Computed values

| Formula | Symmetry | Case | Method | Remark | Result | measured |
|---|---|---|---|---|---|---|
| CoTiO3 | R-3 | - | revTPSS | - | lattice constant a 5.065 Å; unit cell dimension c 13.810 Å | a = 5.06, c = 13.892 Å (single crystal, 100 K, single-crystal X-ray diffraction) |
| La4Cu6MnS10 | P-1 | - | vdW-DF2 | - | spin moment of manganese 4.21 μ_B | - |
| LaCoGe3 | I4mm | - | GGA-PBE | - | mean atomic volume 18.9 Å3/atom | volume = 18.67 Å³/atom (diffraction) |
| inverse spinel magnesium thioindate | Imma | - | vdW-DF3-opt2 | - | effective isotropic shear modulus μ 25.7 GPa; polycrystalline elastic modulus E 68.7 GPa; Poisson's ratio (polycrystalline average) 0.335 | - |
| elpasolite caesium silver bismuth chloride | - | - | GGA-PBE | - | elastic stiffness c33 33.0 GPa; elastic stiffness c44 7.5 GPa; elastic stiffness c66 7.5 GPa | C44 = 8.6 GPa (give or take 1, at 293 K, by Brillouin light scattering, on a single crystal) |
| Cs2Cd3Te4 | Ibam | - | r²SCAN | - | lattice constant a 6.801 Å; unit cell dimension c 15.725 Å | a = 6.667, b = 13.01, c = 15.39 Å (diffraction, on the paper's own axes) |
| chalcopyrite silver gallium diselenide | - | - | vdW-DF-cx | - | formation energy from the elements -0.38 eV atom⁻¹ | formation enthalpy = -239.4 kJ/mol (298 K, EMF) |
| hcp hafnium metal | - | - | HSE | - | Debye temperature T_D 274 K | Debye temperature = 252 K (hex) |
| NbRh3 | Pm-3m | - | GGA-PBEsol | - | formation energy from the elements -0.55 eV atom⁻¹ | - |
| C15 NdPt2 | - | - | HSE06+D3 | - | lattice constant a 7.620 Å | a = 7.694 Å (C15 Cu2Mg type) |
| BaNd2ZnO5 | I4/mcm | - | revPBE | - | formation energy from the elements -2.58 eV atom⁻¹ | - |
| α-trizinc diphosphide | P42/nmc | - | PBE+D3 | - | computed smallest direct gap 0.32 eV | band gap = 1.5 eV (tetragonal, direct) |
| scheelite hafnium germanate | - | - | PBE0 | - | computed band-gap energy 7.00 eV | - |
| danburite (CaSi2B2O8) | - | - | HSEsol | - | lattice constant a 7.998 Å; b 7.687 Å; unit cell dimension c 8.718 Å | a = 8.047 Å (powder, 298 K, Guinier-Hagg XRD with Si standard, on the paper's own axes) |
| CaBi2 | Cmcm | - | revPBE | - | longitudinal velocity of sound 2.69 km s⁻¹; transverse sound speed c_T 1.43 km s⁻¹; Debye temperature T_D 148 K | Debye temperature = 157 K (orthorhombic ZrSi2 type, single crystal, calorimetric, low-temperature specific heat in 500 Oe) |
| barium manganese trioxide | P63mc | - | LAK | - | computed band-gap energy 2.89 eV | - |
| beta-magnesium molybdate | - | - | HSEsol | - | mean atomic volume 13.1 Å3/atom | volume = 13.23 Å³/atom (293 K, diffraction) |
| CsCl-type LuIr | - | - | vdW-DF-cx | - | formation energy from the elements -0.91 eV atom⁻¹ | formation enthalpy = -171 kJ/mol (298 K, high temperature calorimetry) |
| europous fluoride | Fm-3m | - | HSE06+D3 | - | lattice constant a 5.801 Å | a = 5.8 Å (fluorite, 298 K) |
| fluorite cerium(IV) oxide | - | - | rev-vdW-DF2 | - | lattice constant a 5.443 Å | a = 5.42 Å (fluorite, high-surface-area catalyst powder aged at 600 C) |
| zinc-blende aluminium arsenide | - | - | revTPSS | - | longitudinal velocity of sound 5.83 km s⁻¹; transverse sound speed c_T 3.34 km s⁻¹; Debye temperature T_D 386 K | longitudinal speed of sound = 5.7 km/s (approximate, derived from GaAs/AlAs superlattice line frequencies with elastic model, along growth axis, Raman folded acoustic phonons), Debye temperature = 417 K (sphalerite) |
| GdAgGe | P-62m | - | rev-vdW-DF2 | - | longitudinal velocity of sound 4.09 km s⁻¹; transverse sound speed c_T 2.34 km s⁻¹; Debye temperature T_D 280 K | - |
| mercury dichloride | Pnma | on the r2SCAN+rVV10 structure | HSE | it relaxed far from the starting structure | computed smallest direct gap 4.13 eV | optical gap = 4.45 eV (300 K, optical absorption edge) |
| iridium(IV) selenide | Pnma | - | HSEsol | - | mean atomic volume 19.0 Å3/atom | volume = 19.35 Å³/atom (diffraction) |